Fe2Mn (#69) ((001)-plane biaxial strain: -1.5%) was studied in DFT-r2SCAN, where its magnetic moment per atom equals 1.81 μB/atom. FeCoPtNi (Pmmm) (-0.8% biaxial strain in the (001) plane) was studied in PW91, where its magnetic moment per atom equals 1.39 μB/atom. Experiment gives unstrained Fe0.25Co0.25Ni0.25Pt0.25 (alloy, Fm-3m) a saturation moment per atom of 1.464 μB (magnetization isotherm at 50 K). Co2PdFe (P21/m) was studied in DFT-r2SCAN, where its magnetic moment per atom equals 1.73 μB/atom. Cd2Mn6CN (#123) was studied in PW91, where its magnetic moment per atom equals 1.80 μB/atom. ZnCu3NiCo3 (#187) (under 4 GPa pressure) was studied in DFT-r2SCAN, where its magnetic moment per atom equals 0.69 μB/atom. BiMn (#194) (-2.25% biaxial (11-20) strain at constant perpendicular cell length) was studied in revTPSS, where its magnetic moment per atom equals 1.64 μB/atom. Experimentally, BiMn (P63/mmc) has a net moment of 2.05 μB/atom (at 5 K, by magnetometry, on a single crystal). PdNi (Pmmn) (spins ferromagnetic) was studied in DFT-PBE, where its magnetic moment per atom equals 0.53 μB/atom. Within DFT-r2SCAN, MnS (#194) (remark: not the ground state) is found to have a magnetic moment per atom of 2.50 μB/atom. LuFeCrO4 (R3m) was studied in MS2, where its magnetic moment per atom equals 1.08 μB/atom. Within DFT-PBE, AlNiCo2 (#225) (under 6 GPa pressure) is found to have a magnetic moment per atom of 0.59 μB/atom. VNbTi2S8 (#47) (strained +3% in shear between [010] and [100]) was studied in AM05, where its magnetic moment per atom equals 0.00 μB/atom. Within DFT-r2SCAN, TiBiSc2O6 (R32) (at 6 GPa) is found to have a magnetic moment per atom of 0.10 μB/atom.